formula, space group, case, expt., method, remark, result
rhombohedral NaNbO3, No. 160, +1.5% biaxial (0001) strain at constant perpendicular cell length, -, r2SCAN meta-GGA, -, "E_strain 6.079 meV per atom; average in-plane normal stress (+ tensile, − compressive) 4.961 GPa"
ScTaO4, Pc, -, -, DFT-LDA, -, average volume per atom 10.4 Å^3/atom
InGa3TeSe3, P3m1, +1% uniaxial strain along [11-20], -, PET-OMat-S+D3(BJ) (machine-learned potential), -, min. optical phonon freq. at Γ (imag. as negative) 16.93 cm^-1
wurtzite ZnS, No. 186, -, -, DFT (PBE), doubtful: it includes the strain energy of another functional's geometry, energy difference ΔE with respect to the P3m1 phase 2.17 meV per atom
cubic V2C, No. 227, -, -, GFN1-xTB (tight binding), -, min. optical phonon freq. at Γ (imag. as negative) 134.7 cm^-1
trigonal Sc2Ge2Te5, No. 164, under uniaxial strain of -4.5% in the [1-100] direction, -, B3LYP, -, computed E_g^dir 1.409 eV
Cs2AgLaCl6, Fm-3m, -, -, DFT (PBE), -, average volume per atom 34.2 Å^3/atom
tetragonal ordered Hf0.5Zr0.5SiO4, No. 119, "[100] axis strained by -2.4%, remaining dimensions unchanged", -, DFT (PBEsol), -, hole effective mass (harmonic mean over directions) 2.117 m_e; E_strain 9.282 meV per atom; tension-positive uniaxial stress -11.29 GPa
Cu3SbS4, I-43m, -, Cu3SbS4 (I-42m): volume = 19.49 Å³/atom (diffraction), AM05, -, average volume per atom 16.8 Å^3/atom
rhombohedral TiSi4C5, No. 160, -, -, DFT (PBE), -, electron effective mass 0.93 m_e
tetragonal Na2NiCl4, No. 141, biaxially strained by +4.5% in the (001) plane, -, DFT (PBEsol), -, average volume per atom 23.3 Å^3/atom
trigonal ordered Cd0.5Hg0.5S0.5Te0.5, No. 156, under uniaxial strain of -0.5% in the [0001] direction, -, DFT (PBE), without LO-TO splitting, highest-frequency Γ mode without LO–TO splitting 243 cm^-1
rhombohedral ordered Ta0.5Nb0.5C, No. 166, at 5 GPa, -, DFT-LDA, -, average volume per atom 10.7 Å^3/atom
rock salt GaN, No. 225, -, -, DFT (PBE), -, energy relative to wurtzite 477.4 meV per atom
InN, -, -, volume = 15.39 Å³/atom (diffraction), PW91, -, average volume per atom 16.1 Å^3/atom
monoclinic ordered In0.75Al0.25P, No. 8, -, -, r2SCAN meta-GGA, -, average volume per atom 24.3 Å^3/atom
orthorhombic GeSiO3, No. 38, -, -, DFT (PBE), -, electron effective mass 0.57 m_e
orthorhombic Cu2FeSnS4, No. 42, -, -, HSE03, -, magnetic moment 0.00 μ_B/atom
L10 CoPd, -, biaxially strained by +1% in the (001) plane, -, DFT (PBEsol), -, average volume per atom 12.9 Å^3/atom
klockmannite CuSe, -, biaxially strained by +1.2% in the (0001) plane, -, PET-OMAD-S (machine-learned potential), -, "E_strain 3.317 meV per atom; average in-plane normal stress (+ tensile, − compressive) 2.231 GPa"
hexagonal TaW3S8, No. 187, -, -, optB88-vdW, -, density of states N(E) averaged over approximately E_F ± 0.4 eV 0.177 states/eV per atom
θ-CuGa2, -, "[110] axis strained by +1.5%, remaining dimensions unchanged", -, CHGNet 0.3.0 (machine-learned potential), -, E_strain 0.827 meV per atom; tension-positive uniaxial stress 0.942 GPa
orthorhombic ZrWS2, No. 25, -, -, GFN1-xTB (tight binding), doubtful: it relaxed to a cell whose proportions differ from the given one's by over 8%, average volume per atom 18.3 Å^3/atom
tetragonal SnS2, No. 136, -, SnS2 (P-3m1): formation enthalpy = -153.6 kJ/mol (298 K), PBE+D3(BJ), -, formation energy per atom -0.35 eV per atom